First-principles data

Formula & Space group & Case & Method & Remark & Result & observed \\
\hline
ScInGaCrO6 & R3 & - & r2SCAN meta-GGA & - & maximum site-projected spin moment 2.569 μB & - \\
Mn3S2Se & P63mc & - & PET-OMat-S (machine-learned potential) & - & volume per atom 24 Å³/atom & - \\
Sr2PdH4 & I4/mmm & - & r2SCAN meta-GGA & - & computed E$_{gap}$ 1.1 eV & - \\
ZrO$_{2}$ & Pnma & - & revTPSS & - & volume per atom 21 Å³/atom & ZrO2 (P21/c): volume = 11.72 Å³/atom (diffraction) \\
Nb$_{2}$PtPd$_{3}$ & Pmm2 & (100) plane strained biaxially by -0.75% & r2SCAN meta-GGA & - & density of states within about 0.2 eV of the Fermi energy 0.599 states/eV per atom; elastic strain energy 2.110 meV/atom; average in-plane stress (tensile positive) -2.896 GPa & - \\
B2 RhGa & Pm-3m & - & SevenNet-l3i5 (machine-learned potential) & - & elastic modulus C$_{11}$ 176.7 GPa; elastic modulus C$_{12}$ 177.7 GPa; elastic modulus C$_{44}$ 38.08 GPa & - \\
NiPdSn$_{2}$S$_{6}$ & Cm & - & r²SCAN+rVV10 & - & computed minimum direct energy gap 1.179 eV & - \\
Au$_{2}$CdSiS$_{3}$Se & Cm & - & PET-OMat-S (machine-learned potential) & doubtful: it relaxed to a cell whose proportions differ from the given one's by over 8% & volume per atom 25 Å³/atom & - \\
Fr$_{4}$ZnP$_{2}$ & R-3m & - & DFT (PBEsol) & - & lowest ω$_{opt}$(Γ) (< 0 if imaginary) 27.95 cm^-1 & - \\
Sr$_{2}$Cu$_{2}$Al & R-3m & (0001) plane strained biaxially by +2.4% & HSE06 hybrid DFT & - & computed E$_{gap}$ 0.0 eV & - \\
Ca$_{3}$V$_{2}$O$_{7}$ & I4/mmm & in the Sr$_{3}$V$_{2}$O$_{7}$ lattice & r2SCAN meta-GGA & - & density of states within about 0.4 eV of the Fermi energy 0.347 states/eV per atom; spin polarisation of the electronic states near the Fermi level 94.47 %; maximum site-projected spin moment 1.015 μB & - \\
Mn4Pt2CuAg & C222 & +3% biaxial strain in the (001) plane & DFT (PBEsol) & - & lattice parameter a 5.461 Å; b 7.974 Å; unit-cell edge length c 5.234 Å; ρ 11.38 g cm⁻³; nearest-neighbor distance averaged over all atoms 2.591 Å; shortest Ag–X distance (X in the first shell) 2.617 Å & - \\
MgZrIrIn & F-43m & - & r2SCAN meta-GGA & - & E$_{form}$ -0.6 eV atom⁻¹ & - \\
ordered Mg$_{0.2}$Hg$_{0.4}$Zn$_{0.4}$Te & C222$_{1}$ & - & HSE06 hybrid DFT & - & volume per atom 32 Å³/atom & - \\
CsInTlBi & R3m & in the CsLiTlBi lattice & DFT (PBEsol) & doubtful: the gap is so narrow that the bands may be inverted & average electron effective mass 0.09 m_0 & - \\
Sc$_{3}$CoAg$_{2}$ & P4/mmm & (001) plane strained biaxially by +0.75% & MS0 & - & net magnetization 0.1 Bohr magnetons per atom & - \\
Sc$_{4}$CuO$_{7}$ & C2/m & - & r2SCAN meta-GGA & - & volume per atom 11 Å³/atom & - \\
Al$_{7}$P$_{2}$As$_{3}$Sb$_{2}$ & R3m & - & HSE06 hybrid DFT & - & computed E$_{gap}$ 1.0 eV & - \\
ordered Cd$_{2}$Mg$_{0.5}$Hg$_{0.5}$BeTe$_{4}$ & Imm2 & - & HSE06 hybrid DFT & - & volume per atom 32 Å³/atom & - \\
BaRh$_{3}$Cu$_{2}$ & P6/mmm & - & HSEsol & - & bulk modulus K 137 GPa & - \\
ScHfTaO$_{6}$ & P-31c & - & r2SCAN meta-GGA & - & volume per atom 12 Å³/atom & - \\
Ca$_{2}$In & P-62m & - & BEEF-vdW & doubtful & density of states within about 0.2 eV of the Fermi energy 0.623 states/eV per atom & - \\
Ca$_{5}$Mg & C2/m & - & HSE06 hybrid DFT & doubtful: it relaxed to a cell whose proportions differ from the given one's by over 8% & volume per atom 40 Å³/atom & - \\
ErAuAg & I4mm & - & MACE-MPA-0 (machine-learned potential) & - & volume per atom 21 Å³/atom & - \\